First-principles data

Q: What does HSE06+D3(BJ) give for tetragonal Ti₃Se₂ (I4/mmm, No. 139)?
A: The calculated band gap is 0.00 eV.

Task: estimate the MACE-MPA-0 (machine-learned potential) result for tetragonal Ti₄Nb₃ (I4/mmm, No. 139) (remark: doubtful: it relaxed to a cell whose proportions differ from the given one's by over 8%).
Answer: Voigt–Reuss–Hill shear modulus 20.73 GPa, polycrystalline Young's modulus (Hill) 58.06 GPa, second-order elastic constant C11 126.2 GPa, second-order elastic constant C12 94.82 GPa, second-order elastic constant C13 80.09 GPa and second-order elastic constant C33 118.2 GPa

Task: estimate the DFT-r2SCAN result for PdAsS (P213).
Answer: lattice parameter along the a axis 5.991 Å
As measured, PdAsS (P213) has a = 5.949 Å.

Task: estimate the DFT-PBEsol result for a (110)-oriented film of Co₂AlSi (~8 Å thick, indexed on the ordered crystal's axes, outermost Al replaced by In).
Answer: magnetic moment per atom 0.11 μ_B/atom

Task: estimate the DFT-r2SCAN result for Cd substituting for La in rhombohedral LaGaO3 (R-3c) (1 in 8).
Answer: lattice parameter along the a axis 5.523 Å, cell parameter along the c axis 13.31 Å, mean distance between the dopant and its 3 nearest neighbours 2.287 Å and lattice volume change on a per-atom basis -0.602 %

Q: What does DFT-r2SCAN give for the tetragonal Co₄Pt₃Pd₂Ni (110) surface (P4/mmm, No. 123) (slab thickness = 7.5 Å)?
A: The magnetic moment per atom is 1.12 μ_B/atom.

Task: estimate the DFT-r2SCAN result for the point defect V_As⁰ in monoclinic Ba₂ZnAsSb (P2₁/m, No. 11) (30-atom simulation cell).
Answer: average nearest-neighbor outward relaxation at the defect site -0.493 Å and largest host-atom relaxation distance 0.495 Å

Task: estimate the TASK result for the point defect Al_Ga in tetragonal PtNi₅Ga₂ (I4/mmm, No. 139) (1 out of 8).
Answer: electronic density of states near the Fermi level (within about 0.4 eV) 0.676 states/eV per atom, spin polarization near the Fermi level -58.48 %, net spin magnetic moment per cell 7.62 μB and largest on-site spin moment 0.437 μB

Task: estimate the r2SCAN+SOC result for the point defect V_As⁰ (next to 6 Nb) in monoclinic TaNb₇As₂P₆ (Cm, No. 8) (32-atom simulation cell).
Answer: electronic density of states near the Fermi level (within about 0.4 eV) 0.337 states/eV per atom

Q: What does PET-OMat-S (machine-learned potential) give for the point defect P_Sb⁰ (site 1 of 2) in trigonal In₃P₂Sb (P3m1, No. 156) (48-atom supercell, referenced to the pure elements)?
A: The defect formation enthalpy ΔHf is -0.43 eV.

Q: What does DFT (LDA) give for a 2D form of monoclinic V₂Te₃ (C2/m, No. 12) (1-layer) (remark: doubtful: it includes the strain energy of another functional's geometry)?
A: The ΔHf is -0.27 eV/atom.

Q: What does DFT-PBEsol give for tetragonal Ca₂Pt₂Pd₂P₃ (I4̄m2, No. 119)?
A: The compression modulus is 132 GPa.

Task: estimate the DFT-HSE06 result for Sr3TaAl2O9 (P-3m1).
Answer: electronic density of states near the Fermi level (within about 0.4 eV) 0.293 states/eV per atom

Q: What does r2SCAN+rVV10 give for the point defect Ru_Al⁰ (11-fold site) in tetragonal TiRuAl₅ (P4/mmm, No. 123) (28-atom simulation cell)?
A: The electronic density of states near the Fermi level (within about 0.4 eV) is 0.443 states/eV per atom.

Q: What does optB86b-vdW give for the point defect Zr_Ti in monoclinic TiMoGe₄ (C2/m, No. 12) (1 out of 6)?
A: The electronic density of states near the Fermi level (within about 0.4 eV) is 0.394 states/eV per atom.

Q: What does r2SCAN-L give for tetragonal Ru₃GeSi₂ (P4/mmm, No. 123)?
A: The calculated band gap is 0.00 eV.